formula	symmetry	case	method	result	experiment
rock-salt TiN	Fm-3m	+0.5% biaxial strain in the (110) plane	SevenNet-0 (machine-learned potential)	ΔE vs. the undeformed cell 0.753 meV/atom; ⟨σ_∥⟩ (tension positive) 2.499 GPa	-
zinc blende BP	F-43m, No. 216	-	GFN1-xTB (tight binding)	average volume per atom 12.0 Å³ per atom	volume 11.77 Å³/atom (diffraction)